DFT results

[HSE06] Sc2AlInN4 (Cmmm): theoretical electronic band gap = 2.1 eV
[r2SCAN] zircon (ZrSiO₄), (110)-oriented surface, 4.7 Å film: theoretical electronic band gap = 4.4 eV; vs experiment: bulk ZrSiO4 (body-centred tetragonal, I41/amd): band gap 6.5 eV (approximate experimental value)
[HSE06@PBE] matlockite (PbFCl): theoretical electronic band gap = 4.3 eV; vs experiment: band gap 5.2 eV (single crystal, reflection spectroscopy)
[PBE] Al3B2P5 (Imm2), (100) surface, 7.2 Å film: theoretical electronic band gap = 0.9 eV
[PBE] O2 Sn1 Zn1 (Cm, no. 8): theoretical electronic band gap = 1.0 eV
[LDA] wurtzite indium monoantimonide (101̄0), 11.8 Å film: theoretical electronic band gap = 0.6 eV; vs experiment: bulk InSb (zinc blende, F-43m): band gap 0.24 eV
[PBEsol] Al1 Bi1 K1 O6 Ta1 (P4mm, no. 99): theoretical electronic band gap = 2.0 eV
[HSE06@PBE] KN3 (C2/m): theoretical electronic band gap = 5.4 eV
[PBE0] ordered In₀.₆Ga₀.₄P₀.₆As₀.₄ (Imm2, no. 44): theoretical electronic band gap = 2.0 eV
[LDA] Al6As5P (P31m), (10-10) surface, 18.1 Å film: theoretical electronic band gap = 1.4 eV
[revPBE] α-quartz SiO2 (P3121): theoretical electronic band gap = 5.9 eV; vs experiment: band gap 9.0 eV (quartz, approximate)
[HSE06@PBE] hexagonal cadmium(II) selenide (101̄0), 3.7 Å film: theoretical electronic band gap = 2.5 eV; vs experiment: bulk CdSe (hexagonal, P63mc): band gap 1.7 eV
[HSE06@PBE] bismuth orthophosphate (001) (Cmcm, no. 63), 7.2 Å film: theoretical electronic band gap = 5.5 eV; vs experiment: bulk BiPO4 (P21/c): band gap 4.49 eV (powder, diffuse reflectance)
[r2SCAN] BaCd2P2 (P-3m1), (11-20) surface, 6.7 Å film: theoretical electronic band gap = 0.8 eV; vs experiment: bulk BaCd2P2 (P-3m1): band gap 1.46 eV (powder, photoluminescence)
[LDA] Ga1 Mn1, (110)-oriented slab, about 9 Å thick ({100} on the underlying cubic axes), with Sn for the outermost Ga: theoretical electronic band gap = 0.0 eV
[PBE+D4] rock-salt indium mononitride (110) (Fm3̄m, no. 225), 21.4 Å film: theoretical electronic band gap = 0.0 eV; vs experiment: bulk InN (wurtzite, P63mc): band gap 0.7 eV (298 K, approximate)
[PBEsol] Mg5 O6 Zn1 (100) (C2/m, no. 12), 12.7 Å film: theoretical electronic band gap = 3.2 eV
[PBE] theta-CuGa₂ (001) (P4/mmm, no. 123), 17.3 Å film: theoretical electronic band gap = 0.0 eV
[PBE0@PBE] NaC (I41/acd), (110) surface, 4.7 Å film: theoretical electronic band gap = 5.5 eV
[PBE] iridarsenite (iridium diarsenide), (010)-oriented surface, 6.1 Å film: theoretical electronic band gap = 0.5 eV; vs experiment: bulk IrAs2 (P21/c): optical gap 1.0 eV (298 K, approximate)
[PBE] NbMoN2 (P-6m2), (11-20) surface, 4.4 Å film: theoretical electronic band gap = 0.0 eV
[PBEsol] Pb4TeSe3, sheet: theoretical electronic band gap = 0.9 eV
[optB88-vdW] C1 Si5 (I4̄m2, no. 119): theoretical electronic band gap = 0.0 eV
[HSE03] Co1 O4 Sb1 (110) (Imma, no. 74), 6.3 Å film: theoretical electronic band gap = 2.7 eV